crystal & space group & system & observed & method & remark & volume [Å³/atom] \\
\hline
orthorhombic YCrO$_3$ & - & +1% biaxial strain in the (100) plane & - & MACE-MPA-0+D3(BJ) (machine-learned potential) & not the ground state & 11.4 \\
Cs$_3$AgO & P6$_3$/mmc & - & - & PBEsol & - & 38.6 \\
Zn$_2$HgSTe$_2$ & P3m1 & - & - & PBE & - & 28.9 \\
Fe$_5$Mn$_3$Pt$_2$ & R$\bar{3}$m & - & - & PBE & - & 12.8 \\
cubic perovskite BaRuO$_3$ & - & at 2 GPa & BaRuO3 (R-3m) at ambient pressure: volume 13.78 Å³/atom (diffraction) & PET-OMat-S (machine-learned potential) & - & 13.1 \\
Cd$_6$SSe$_5$ & P3m1 & - & - & Stillinger-Weber (force field) & - & 27.2 \\
Li$_2$CdSiO$_4$ & C2/m & -1.2% biaxial strain in the (001) plane & unstrained Li2CdSiO4 (Pnma): volume 11.11 Å³/atom (diffraction) & PBE & - & 9.9 \\
wurtzite SiC & - & +0.5% biaxial strain in the (0001) plane & unstrained SiC (P63mc): volume 10.34 Å³/atom (diffraction) & Tersoff (force field) & - & 10.2 \\
PbHgS$_2$ & P3m1 & - & - & PBE & - & 31.3 \\
antiperovskite Sc3InN & Pm-3m & - & volume 17.60 Å³/atom (diffraction) & LDA & - & 16.7 \\
GaAl$_3$B$_2$P$_6$ & Cm & - & - & PBE & - & 17.5 \\
hcp Cu & P63/mmc & +1% uniaxial strain along [11-20] & unstrained Cu (Fm-3m): volume 11.50 Å³/atom (diffraction) & MACE-MPA-0 (machine-learned potential) & - & 12.1 \\
SnSiO$_4$ & I4$_1$md & +1.2% biaxial strain in the (001) plane & - & PBEsol & - & 10.2 \\
GeSi$_3$ & P2/m & -0.5% uniaxial strain along [100] & - & Tersoff (force field) & - & 20.6 \\
In$_2$Ga$_2$Se$_3$Te & P3m1 & -0.8% biaxial strain in the (0001) plane & - & PBE+D3(BJ) & - & 27.9 \\
Ge$_2$Si$_3$C$_3$Sn$_2$ & R3m & - & - & PBEsol & - & 16.1 \\